First-principles data

tetragonal CsLaAu4O8 [I-4] by SCAN → computed energy gap 1.81 eV
trigonal ZnS (zinc sulfide) [P3m1] by PBE+D3(BJ) → computed energy gap 1.68 eV; vs experiment: ZnS (zinc blende, F-43m): band gap = 3.7 eV
Si2N2O [Cmc21], +2% uniaxial strain along [010] by HSE06@PBE → computed energy gap 6.36 eV
defect chalcopyrite HgGa2Se4 [I-4], -3% biaxial strain in the (110) plane, other dimensions held by HSE06@PBE → computed energy gap 1.79 eV; vs experiment: unstrained HgGa2Se4 (I-4): band gap = 1.8 eV (powder, 295 K, diffuse reflectance)
triclinic SnGe5Si10 [P1], -3.6% uniaxial strain along [010], other dimensions held by GGA-PBEsol (remark: doubtful: the gap is so narrow that the bands may be crossed or inverted) → computed energy gap 0.05 eV
Mo2S3Se, nanosheet, -1% biaxial strain in its plane by LDA → computed energy gap 1.74 eV
orthorhombic Ga3Al2AsSb4 [Imm2] by r²SCAN → computed energy gap 0.75 eV
tetragonal Hf2TiSiO8 [I-4m2], +2% biaxial strain in the (001) plane, other dimensions held by GGA-PBE → computed energy gap 3.80 eV